Calculated properties

We ran PET-OMat-S (machine-learned potential) on GaCaLiP2 (space group I-4m2) and found that its elastic constant C11 is 134.1 GPa, its elastic constant C12 is 10.01 GPa, its elastic constant C13 is 21.96 GPa, its elastic constant C33 is 109.5 GPa and its elastic constant C44 is -6.28 GPa.

When Ta3Ba2NaO10 (space group P4/mmm) is calculated with GGA-PBE (remark: doubtful: the cell is unstable against strain in DFT), the elastic constant C11 is 270.3 GPa, the elastic constant C12 is 37.70 GPa, the elastic constant C13 is 59.69 GPa, the elastic constant C33 is 92.15 GPa and the elastic constant C44 is -393.2 GPa.

When ZnCu2SiO4 (space group P-3m1) is calculated with SevenNet-0 (machine-learned potential), the elastic constant C11 is 184.2 GPa, the elastic constant C12 is 78.40 GPa, the elastic constant C13 is 114.3 GPa, the elastic constant C33 is 426.1 GPa and the elastic constant C44 is -3.23 GPa.

We ran GGA-PBE on β-Ti (remark: doubtful: the cell is unstable against strain in DFT) and found that its elastic constant C11 is 91.21 GPa, its elastic constant C12 is 113.3 GPa and its elastic constant C44 is 39.26 GPa.

We ran GGA-PBE on Hf3Sn (space group Fm-3m) (remark: doubtful: the cell is unstable against strain in DFT) and found that its elastic constant C11 is 80.47 GPa, its elastic constant C12 is 114.5 GPa and its elastic constant C44 is 50.23 GPa.

We ran CHGNet 0.3.0 (machine-learned potential) on VZnBaO4 (space group I4mm) and found that its elastic constant C11 is 174.2 GPa, its elastic constant C12 is 74.75 GPa, its elastic constant C13 is 37.09 GPa, its elastic constant C33 is 120.1 GPa and its elastic constant C44 is -2.48 GPa.

We ran MACE-MPA-0 (machine-learned potential) on Al2CuCo (space group P4mm) and found that its elastic constant C11 is 109.5 GPa, its elastic constant C12 is 138.2 GPa, its elastic constant C13 is 97.15 GPa, its elastic constant C33 is 251.7 GPa and its elastic constant C44 is 87.27 GPa.

We ran MACE-MPA-0 (machine-learned potential) on CaHgSnSe3 (space group P-6) and found that its elastic constant C11 is 13.43 GPa, its elastic constant C12 is 25.38 GPa, its elastic constant C13 is 4.75 GPa, its elastic constant C33 is 25.20 GPa and its elastic constant C44 is 3.97 GPa.

When Zn2NCl (space group P3m1) is calculated with vdW-DF-cx, the elastic constant C11 is 150.7 GPa, the elastic constant C12 is 73.86 GPa, the elastic constant C13 is 11.54 GPa, the elastic constant C33 is 60.73 GPa and the elastic constant C44 is -5.85 GPa.

When Bi2O2S (space group I4/mmm) is calculated with GGA-PBE, the elastic constant C11 is 159.3 GPa, the elastic constant C12 is 67.36 GPa, the elastic constant C13 is 37.83 GPa, the elastic constant C33 is 130.8 GPa and the elastic constant C44 is -3.70 GPa.

We ran SevenNet-0 (machine-learned potential) on Ga2AuLi (space group Fm-3m) and found that its elastic constant C11 is 54.24 GPa, its elastic constant C12 is 59.87 GPa and its elastic constant C44 is 10.71 GPa.

When MnZnTe2 (space group P-3m1) is calculated with PET-OMat-S (machine-learned potential) (remark: not the ground state), the elastic constant C11 is 69.90 GPa, the elastic constant C12 is 41.85 GPa, the elastic constant C13 is 38.17 GPa, the elastic constant C33 is 64.84 GPa and the elastic constant C44 is 2.97 GPa.

We ran MACE-MPA-0 (machine-learned potential) on SnZnAl2O6 (space group P-6m2) and found that its elastic constant C11 is 78.53 GPa, its elastic constant C12 is 394.8 GPa, its elastic constant C13 is 83.97 GPa, its elastic constant C33 is 65.33 GPa and its elastic constant C44 is 45.82 GPa.

When GaAgPtMg (space group F-43m) is calculated with PET-OMAD-S (machine-learned potential), the elastic constant C11 is 107.4 GPa, the elastic constant C12 is 125.4 GPa and the elastic constant C44 is 47.02 GPa.

When Pt (space group Fm-3m) is calculated with GFN1-xTB (tight binding), the elastic constant C11 is 195.8 GPa, the elastic constant C12 is 192.3 GPa and the elastic constant C44 is -24.95 GPa. When it is measured, the C11 is 358 GPa (extrapolated to 0 K), the C12 is 254 GPa (fcc) and the C44 is 76.5 GPa (single crystal, 300 K).

We ran MACE-MPA-0 (machine-learned potential) on AuCu2Sb (space group F-43m) and found that its elastic constant C11 is 74.33 GPa, its elastic constant C12 is 110.2 GPa and its elastic constant C44 is -22.66 GPa.

When LuYSn6 (space group P4/mmm) is calculated with SevenNet-0 (machine-learned potential), the elastic constant C11 is 58.90 GPa, the elastic constant C12 is 60.70 GPa, the elastic constant C13 is 56.03 GPa, the elastic constant C33 is 60.94 GPa and the elastic constant C44 is 10.20 GPa.

When Ga2SbB3N6 (space group P3m1) is calculated with PET-OMat-S (machine-learned potential), the elastic constant C11 is 317.6 GPa, the elastic constant C12 is 170.5 GPa, the elastic constant C13 is 51.03 GPa, the elastic constant C33 is 404.5 GPa and the elastic constant C44 is -176.1 GPa.

When LaScO3 (space group P3m1) is calculated with MACE-MPA-0 (machine-learned potential) (remark: doubtful: the cell is unstable against strain in DFT), the elastic constant C11 is 152.1 GPa, the elastic constant C12 is 132.8 GPa, the elastic constant C13 is 61.97 GPa, the elastic constant C33 is 117.4 GPa and the elastic constant C44 is 45.20 GPa.

When kappa-Fe3AlC (space group Pm-3m) is calculated with GGA-PBEsol (remark: doubtful), the elastic constant C11 is 488.6 GPa, the elastic constant C12 is 111.5 GPa, the isotropic Poisson ratio (VRH) is 0.307 and the polycrystalline P-wave velocity is 7.554 km/s.

When YScO3 (space group P3m1) is calculated with LDA (remark: doubtful: the cell is unstable against strain in DFT), the elastic constant C11 is 286.8 GPa, the elastic constant C12 is 180.3 GPa, the elastic constant C13 is 118.5 GPa, the elastic constant C33 is 202.5 GPa and the elastic constant C44 is 96.52 GPa.

When cuprite Cu2O is calculated with PET-OMAD-S+D3(BJ) (machine-learned potential), the elastic constant C11 is 136.9 GPa, the elastic constant C12 is 141.6 GPa and the elastic constant C44 is 7.60 GPa. In the lab, Cu2O (Pn-3m) shows a C11 of 121 GPa (cuprite, simple cubic, quoted earlier experiment), a C12 of 105 GPa (cuprite, simple cubic, quoted earlier experiment) and a C44 of 10.9 GPa (cubic).

When rock-salt CuCl is calculated with revPBE, the elastic constant C11 is 43.30 GPa, the elastic constant C12 is 50.48 GPa and the elastic constant C44 is 10.05 GPa.

We ran PET-OMat-S (machine-learned potential) on HgPbSeTe (space group R3m) and found that its elastic constant C11 is 20.58 GPa, its elastic constant C12 is 23.96 GPa, its elastic constant C13 is 11.84 GPa, its elastic constant C33 is 38.40 GPa and its elastic constant C44 is -11.45 GPa.

We ran RPBE on Ni (space group Im-3m) (remark: doubtful: the cell is unstable against strain in DFT) and found that its elastic constant C11 is 127.8 GPa, its elastic constant C12 is 201.7 GPa and its elastic constant C44 is 146.9 GPa.

When Ba2CrReO6 (space group Fm-3m) is calculated with SevenNet-l3i5 (machine-learned potential), the elastic constant C11 is 127.6 GPa, the elastic constant C12 is 143.4 GPa and the elastic constant C44 is 74.57 GPa.

We ran PET-OMat-S (machine-learned potential) on PtCo2Fe (space group Fm-3m) (remark: doubtful: the cell is unstable against strain in DFT) and found that its elastic constant C11 is 152.2 GPa, its elastic constant C12 is 195.0 GPa and its elastic constant C44 is 85.81 GPa.

When CdC6 (space group P6/mmm) is calculated with GGA-PBE, the elastic constant C11 is 410.3 GPa, the elastic constant C12 is 85.91 GPa, the elastic constant C13 is -0.18 GPa, the elastic constant C33 is 2.11 GPa and the elastic constant C44 is 0.09 GPa.

We ran EAM (force field) on CuCo (space group Pm-3m) and found that its elastic constant C11 is 116.6 GPa, its elastic constant C12 is 131.8 GPa and its elastic constant C44 is 102.7 GPa.

We ran LDA on TlCsFBr (space group P4mm) and found that its elastic constant C11 is 25.29 GPa, its elastic constant C12 is 14.43 GPa, its elastic constant C13 is 15.09 GPa, its elastic constant C33 is 25.33 GPa and its elastic constant C44 is -0.17 GPa.

When LaFe3O6 (space group P3m1) is calculated with MACE-MPA-0 (machine-learned potential) (remark: not the ground state; doubtful: it relaxed to a cell whose proportions differ from the given one's by over 8%), the elastic constant C11 is 132.1 GPa, the elastic constant C12 is 103.8 GPa, the elastic constant C13 is 40.71 GPa, the elastic constant C33 is 39.34 GPa and the elastic constant C44 is 32.26 GPa.

When InBN2 (space group R3m) is calculated with PET-OMat-S (machine-learned potential) (remark: doubtful: the cell is unstable against strain in DFT), the elastic constant C11 is -168.9 GPa, the elastic constant C12 is 491.2 GPa, the elastic constant C13 is 103.5 GPa, the elastic constant C33 is 488.9 GPa and the elastic constant C44 is 47.82 GPa.